Simulation summary

alpha-SnS (Pnma, #62), 2D sheet, 1 layer | r2SCAN+rVV10 | energy of cleavage: 0.50 J m⁻²
2H-MoSe2 (P63/mmc, #194), neutral Se_Mo center, 24-atom cell, Mo-rich | PBE+D3(BJ) | defect formation enthalpy ΔHf: 6.10 eV
LuNi2B2C (I4/mmm, #139), (100) facet, 3.4 Å film | DFT-PBEsol | surface energy γ: 2.45 J m⁻²
Li4NH (C2/c, #15), C_N center, 1 in 4 | DFT-PBE | net magnetic moment of the simulation cell (spin only): 1 μB | largest local spin magnetic moment μ_spin: 0.343 μB
Pt3Te4S2 (R3, #146) | DFT-r2SCAN (remark: doubtful: it includes the strain energy of another functional's geometry) | E_form: -0.38 eV atom⁻¹
HfWO4 (P-1, #2), Nb_W center, 25% Nb | DFT-PBE | a: 5.045 Å | unit-cell edge length b: 5.134 Å | c-axis length: 5.354 Å | mean dopant-site bond length (CN = 7): 2.115 Å | lattice volume change on a per-atom basis: 0.499 %
Zr3Se2S4 (P-1, #2), 2D sheet, 2 layers | vdW-DF-C09 | valence band maximum below the vacuum level: 6.13 eV
wurtzite InSb, (10-10) facet, 4.1 Å film | DFT-PBE | surface energy γ: 0.28 J m⁻²
WTaSe2Te2 (P3m1, #156), Sb_Se center (next to 3 W), 1 in 8 | optB88-vdW | energy of substitution: 1.82 eV
Ag, (001) slab, about 8 Å thick, with Pt for the outermost Ag | DFT-PBE | work function Φ: 5.73 eV
Al3Pb (Pm-3m) | DFT-PBE | V/N: 21.5 A^3/atom
CdZrNi2In (Cmmm, #65) | DFT (LDA) | V/N: 16.1 A^3/atom
Mg3PAs (Pm), Ag substituting for Mg (site 1 of 3), 1 in 18 | DFT-PBEsol | a: 4.150 Å | unit-cell edge length b: 4.366 Å | c-axis length: 6.233 Å | mean dopant-site bond length (CN = 4): 2.686 Å | lattice volume change on a per-atom basis: -0.679 %
SbTe (P-3m1), (10-10) surface, 8.7 Å film | PW91 | work function Φ: 3.91 eV
In4Al4P4Sb3As (Cm, #8) | DFT-PBE (remark: doubtful: it includes the strain energy of another functional's geometry) | InAlPAs–InAlPSb mixing energy (Pm endmembers as reference): -1.169 meV per atom
GeSi3 (Pmc21), (010) surface, 13.4 Å film, hydrogen-capped | DFT-r2SCAN | E_vac − E_CBM: 3.64 eV
KLaTi2O6 (Cm, #8), neutral V_Ti center (site 2 of 2), 30-atom cell, from the pure elements | DFT-PBE | defect formation enthalpy ΔHf: 14.17 eV
In2PAs (R-3m, #166), (11-20) facet, 5.9 Å film | DFT-PBEsol | surface energy γ: 0.82 J m⁻²
Au2S3 (Fdd2, #43), (010) facet, 10.6 Å film | DFT-r2SCAN | E_vac − E_CBM: 4.91 eV
Ge2SiC3 (Cm, #8), (010) facet, 8.0 Å film | DFT-PBE | mean distance to the closest neighbouring atom: 1.731 Å | slab thickness between the outermost nuclei: 7.118 Å | shortest interatomic distance: 1.318 Å
FeGa (Pm-3m, #221), (110) facet, 10.2 Å film | DFT-PBEsol | magnetic moment: 0.68 Bohr magnetons per atom
orthorhombic GeS, 2D sheet, 2 layers | DFT-r2SCAN | valence band maximum below the vacuum level: 5.12 eV [experimental value: GeS (orthorhombic (GeS-type, Pnma)): ionisation energy = 5.7 eV (photoemission)]
GaAlP2 (P3m1), (11-20) surface, 7.6 Å film | DFT (LDA) | valence band maximum below the vacuum level: 5.85 eV
CrBr3, sheet | WC | valence band maximum below the vacuum level: 6.13 eV
Sb4Se5S (Pmn21, #31), 2D sheet, 1 layer | PBE+D3(BJ) (remark: doubtful) | valence band maximum below the vacuum level: 5.17 eV
Mg5HgSTe3Se2 (Cm) | DFT-PBE | electron effective mass: 0.17 m₀
ScAlN2 (P3m1, #156), (11-20) facet, 10.0 Å film | DFT-PBEsol | E_vac − E_CBM: 2.09 eV
Sr2AgO4 (I4/mmm, #139), (001) facet, 18.7 Å film | MACE-MPA-0 (machine-learned potential) | surface energy γ: 0.62 J m⁻²
Al2PSb (P3m1, #156), S_P center, 1 in 9 | DFT-PBEsol | a: 4.121 Å | c-axis length: 6.709 Å | mean dopant-site bond length (CN = 4): 2.506 Å | lattice volume change on a per-atom basis: 0.327 %
AlBN2 (R3m, #160), (11-20) facet, 14.2 Å film | DFT-PBEsol (remark: doubtful: the cells may differ in a second way, such as a distortion that only some of them made, so their differences needn't come from the stated change) | valence band maximum below the vacuum level: 4.83 eV
Ba2RuSnO6 (Fm-3m, #225) | DFT-PBE | E_form: -1.91 eV atom⁻¹
FeNiSi2 (Pmn21, #31), (010) facet, 15.9 Å film | DFT (LDA) (remark: doubtful) | work function Φ: 4.95 eV